Simulation summary

We ran MACE-MPA-0 (machine-learned potential) on Na3TeF (space group Pm-3m) (-2.4% biaxial strain in the (001) plane) and found that its lowest zone-center optical phonon frequency (negative if imaginary) is 108.1 1/cm.

We ran rVV10 on TiCoGe (space group P-62m) and found that its total magnetic moment per atom is 0.10 Bohr magnetons per atom.

When A15 Mo$_{3}$Sn is calculated with HSE06, the DOS near E$_{F}$ (about ±0.4 eV) is 0.430 states/eV per atom.

We ran WC on antiperovskite Lu3InN (space group Pm-3m) and found that its atomic volume is 19.8 Å³ per atom. In the lab, it shows a volume of 20.39 Å³/atom (diffraction).

We ran HSE06 on Zr2MoCu (space group Fm-3m) (remark: without LO-TO splitting) and found that its highest optical phonon frequency at Γ is 195 1/cm.

We ran HSE06 on Hf2Ge (space group I4/mcm) and found that its atomic volume is 19.3 Å³ per atom.

When intermetallic Ti$_{2}$WPt (space group Fm$\bar{3}$m) (keeping the Ti$_{2}$WCu lattice) is calculated with HSE06 (remark: doubtful), the mean Fermi velocity ⟨v$_{F}$⟩ is 4.572 10⁵ m/s.

When intermetallic ZrRuCoGa (space group F$\bar{4}$3m) is calculated with WC, the DOS near E$_{F}$ (about ±0.2 eV) is 0.148 states/eV per atom.

We ran r2SCAN on Bi$_{2}$O$_{2}$Te (space group I4/mmm) (uniaxially strained by +3% along [001], zero transverse strain) and found that its average distance from each atom to its closest neighbor is 2.577 Å, its shortest Bi–neighbor distance in the first coordination shell is 2.349 Å and its maximum distance from Bi to its first-shell neighbors is 2.349 Å.

When Y2ZrInN (space group P4/mmm) is calculated with rev-vdW-DF2, the DOS near E$_{F}$ (about ±0.2 eV) is 0.603 states/eV per atom.

We ran r²SCAN+D3(BJ)-ATM on In3AlP3As (space group Amm2) (-1.2% biaxial strain in the (010) plane) and found that its lowest zone-center optical phonon frequency (negative if imaginary) is 51.47 1/cm, its mean electronic dielectric constant ε$_{∞}$ is 9.159 and its direction-averaged n(0) is 3.026.

We ran PBEsol+SOC on intermetallic VMoPt$_{4}$ (space group Pmmm) and found that its DOS near E$_{F}$ (about ±0.4 eV) is 0.692 states/eV per atom.

When potassium titanium oxide (K$_{2}$Ti$_{2}$O$_{5}$) (space group C2/m) is calculated with r2SCAN, the calculated direct gap E$_{g}$,dir is 3.814 eV.

We ran r2SCAN on intermetallic Ti$_{3}$Co (space group Immm) and found that its unit-cell parameter a is 3.068 Å, its b lattice parameter is 4.367 Å, its c lattice constant is 8.822 Å, its calculated density is 5.690 g/cc, its average distance from each atom to its closest neighbor is 2.559 Å and its shortest Ti–neighbor distance in the first coordination shell is 2.522 Å.

We ran PET-OMat-S (machine-learned potential) on Rb3Ag3Sb2 (space group R-3m) and found that its atomic volume is 35.4 Å³ per atom.

When bismuth oxide (Bi$_{4}$O$_{7}$) (space group P$\bar{1}$) ((100) in-plane biaxial strain of +1.5%) is calculated with r2SCAN (remark: without LO-TO splitting), the highest optical phonon frequency at Γ is 636 1/cm.

When intermetallic PtPd$_{6}$Cu (space group Fm$\bar{3}$m) is calculated with HSE06 (remark: without LO-TO splitting), the highest optical phonon frequency at Γ is 242 1/cm.

When ScZnRhO4 (space group Imma) is calculated with PBEsol (remark: doubtful), the mean electronic dielectric constant ε$_{∞}$ is 6.179 and the direction-averaged n(0) is 2.486.

When InN (space group F-43m) (-1.6% biaxial strain in the (001) plane) is calculated with HSE06, the calculated band gap is 0.54 eV. In the lab, unstrained InN (zincblende, F-43m) shows a band gap of 0.61 eV (direct).

We ran r2SCAN on Sr2Ru4Si2AsP (space group Amm2) and found that its lowest zone-center optical phonon frequency (negative if imaginary) is 116.2 1/cm.

We ran r2SCAN on ordered Mo$_{0.25}$W$_{0.75}$O$_{3}$ (space group Pm) ((001) in-plane biaxial strain of -0.8%) and found that its strain energy is 1.659 meV/atom and its avg. in-plane stress (+ = tension) is -2.379 GPa.

We ran r²SCAN+rVV10 on W4Te5Se3 (space group Cm) and found that its hole effective mass (harmonic mean over directions) is 1.192 m_e, its ω$_{max}$(Γ) of the simulation cell is 280.3 1/cm and its excess enthalpy over a mechanical mixture of P63/mmc WSe$_{2}$ and P63/mmc WTe$_{2}$ is 18.89 meV/atom.

When MgTlO6I (space group P312) (at 16 GPa) is calculated with MACE-MPA-0 (machine-learned potential), the lowest zone-center optical phonon frequency (negative if imaginary) is 81.69 1/cm.

We ran r2SCAN on tin platinum oxide (SnPt$_{3}$O$_{8}$) (space group C2/m) and found that its longitudinal sound velocity v$_{l}$ (polycrystalline) is 5.767 km s⁻¹, its polycrystalline shear wave velocity is 3.033 km s⁻¹ and its θ$_{D}$^el is 451.8 K.

When intermetallic MgRuCuSn (space group F$\bar{4}$3m) is calculated with rev-vdW-DF2, the calculated band gap is 0.00 eV.

When yttrium scandium gallium nitride (Y$_{2}$ScGaN$_{4}$) (space group R3m) is calculated with PBEsol, the lowest zone-center optical phonon frequency (negative if imaginary) is 77.87 1/cm, the mean electronic dielectric constant ε$_{∞}$ is 10.67, the lattice thermal conductivity at 300 K, averaged over x, y and z is 3.567 W m-1 K-1, the κ$_{lat}$ ⊥ c at 300 K is 4.279 W m-1 K-1, the isotopically pure lattice thermal conductivity κ$_{pure}$ at 300 K, averaged over x, y and z is 3.570 W m-1 K-1 and the direction-averaged n(0) is 3.266.

We ran r2SCAN on tantalum niobium molybdenum carbide (TaNb$_{3}$Mo$_{2}$C$_{3}$) (space group P3m1) and found that its calculated band gap is 0.00 eV.

When V4Mo2N3 (space group C2) is calculated with PBEsol, the atomic volume is 10.8 Å³ per atom.

When Cu2SnS3 (space group Cc) is calculated with r2SCAN (remark: without LO-TO splitting), the highest optical phonon frequency at Γ is 355 1/cm.

We ran GFN1-xTB (tight binding) on TiWSSe$_{3}$ (space group P3m1) (remark: doubtful: it relaxed to a cell whose proportions differ from the given one's by over 8%) and found that its DOS near E$_{F}$ (about ±0.2 eV) is 0.762 states/eV per atom, its modulus of rigidity (Hill average) is 16.84 GPa, its Hill Young's modulus E$_{H}$ is 45.73 GPa, its elastic tensor component C$_{11}$ is 142.2 GPa, its elastic tensor component C$_{12}$ is 34.23 GPa and its elastic tensor component C$_{13}$ is 16.38 GPa.

We ran PBEsol on lanthanum cadmium mercury silicide (LaCd$_{2}$HgSi) (space group I4mm) and found that its elastic tensor component C$_{33}$ is 123.8 GPa, its elastic tensor component C$_{44}$ is 49.57 GPa, its VRH Poisson's ratio is 0.272, its longitudinal sound velocity v$_{l}$ (polycrystalline) is 3.889 km s⁻¹, its polycrystalline shear wave velocity is 2.177 km s⁻¹ and its θ$_{D}$^el is 255.3 K.

We ran SevenNet-0 (machine-learned potential) on magnesium mercury zinc sulfide (MgHg$_{2}$Zn$_{3}$S$_{6}$) (space group Cm) and found that its ΔH$_{f}$ is -0.66 eV atom⁻¹.